Simulation summary

HLE17 predicts that orthorhombic CaAs2 (space group Cmcm, orthorhombic) (remark: doubtful) has a density of states within about 0.2 eV of the Fermi energy of 0.186 states/eV per atom. r2SCAN meta-GGA predicts that delta′-niobium mononitride (+0.5% isotropic strain within the (11-20) plane) has an a of 2.979 angstrom, a unit-cell edge length c of 5.608 angstrom, a density ρ of 8.274 g/cc, an average nearest-neighbour interatomic distance of 2.214 angstrom, a minimum first-shell distance around N of 2.214 angstrom and a longest N bond length in the first coordination shell of 2.220 angstrom. In experiments on unstrained NbN (NaCl type, Fm-3m), the density is 8.4 g/cm³. In experiments on unstrained NbN (δ', anti-NiAs type, P63/mmc), a = 2.968, c = 5.535 Å (nominal formula, NbNx). GGA-PBEsol predicts that orthorhombic ordered Cs0.5Rb0.5S (space group Imm2, orthorhombic) has a B0 of 15 GPa. optB86b-vdW gives cubic NbPt2 (space group Fd-3m, cubic) (fixed NbCo2 cell) a density of states within about 0.2 eV of the Fermi energy of 0.774 states/eV per atom. WC gives cubic perovskite BaFeO3 (external pressure of 6 GPa) a theoretical Eg of 0.00 eV. evGW@r2SCAN predicts that orthorhombic ordered In0.5Al0.5P0.5Sb0.5 (space group Pmm2, orthorhombic) has a theoretical Eg of 1.09 eV. r2SCAN meta-GGA predicts that tetragonal Ag2HgSnSe4 (space group I-42m, tetragonal) has an average volume per atom of 28.2 A^3/atom. In the lab, Ag2HgSnSe4 (Pmn21) shows a volume of 27.13 Å³/atom (diffraction). HSE06 hybrid DFT predicts that Sr3CaSe8 (space group P2) has a theoretical Eg of 1.45 eV.